Rh2O3(II)-type Ga2O3 ((100) biaxial strain, ε = +2%) was studied in r²SCAN (remark: without LO-TO splitting), where its maximum zone-center phonon frequency (no LO-TO splitting) equals 707 1/cm. Experimentally, unstrained Ga2O3 (beta (monoclinic), C2/m) has a highest zone-centre phonon of 766.2 cm⁻¹ (single crystal, Raman spectroscopy).

Within HSE06+D3, PtZr2S6 (P-3m1) (under uniaxial strain of +2% in the [1-100] direction) (remark: without LO-TO splitting) is found to have a maximum zone-center phonon frequency (no LO-TO splitting) of 367 1/cm.

Within PBEsol, SnCdS2 (P4/mmm) (fixed CdPbS2 cell) (remark: without LO-TO splitting) is found to have a maximum zone-center phonon frequency (no LO-TO splitting) of 175 1/cm.

Na2SnTeO6 (R3) (+2% uniaxial strain along [0001], other dimensions held) was studied in r²SCAN (remark: without LO-TO splitting), where its maximum zone-center phonon frequency (no LO-TO splitting) equals 672 1/cm.

AlGa5N4As2 (P3m1) was studied in r²SCAN (remark: without LO-TO splitting), where its maximum zone-center phonon frequency (no LO-TO splitting) equals 851 1/cm.

Ir3Cu (Cmmm) (under uniaxial strain of -2.4% in the [100] direction) was studied in HSE06 (remark: without LO-TO splitting), where its maximum zone-center phonon frequency (no LO-TO splitting) equals 245 1/cm.

Ir2ZnGa (P4/mmm) was studied in SevenNet-0 (machine-learned potential) (remark: without LO-TO splitting), where its maximum zone-center phonon frequency (no LO-TO splitting) equals 235 1/cm.

Within r²SCAN, CdZnSe2 (Pmn21) (remark: without LO-TO splitting) is found to have a maximum zone-center phonon frequency (no LO-TO splitting) of 212 1/cm.